Computed values

Ba3Cr2O8 (space group R-3m, rhombohedral) / DFT (PBEsol) / atomic volume 15.2 A^3/atom [observed: volume 15.68 Å³/atom (296 K, diffraction)]
Bi2CaHg2Na2 (space group R-3m, rhombohedral) / PET-MAD-S 1.6 (machine-learned potential) / atomic volume 29.9 A^3/atom
Te4Ti3 (space group R-3, rhombohedral), +1% biaxial strain in the (0001) plane / HISS+SOC / atomic volume 28.1 A^3/atom
AlAs2Ti5Zr (space group Amm2, orthorhombic) / r2SCAN meta-GGA / atomic volume 17.1 A^3/atom